wolframite-type ScNbO4 (P2/c): theory against experiment

Band gap: calculated: QSGW 6.63 eV; HSEsol+SOC 5.10 eV; HSE06 5.14 eV; GW (G0W0 from r²SCAN) 5.27 eV; GW (G0W0 from PBEsol) 5.27 eV; GW (G0W0 from PBE) 5.19 eV; PBE 3.55 eV; DD-r²SCANH with spin-orbit coupling 5.79 eV; LDA 3.51 eV; HLE17 3.58 eV; PBEsol 3.53 eV; mBJ 4.18 eV; r2SCAN 3.99 eV; r²SCAN+D3(BJ) 4.01 eV | measured: 4.8 eV (monoclinic wolframite-type, powder, UV-vis diffuse reflectance)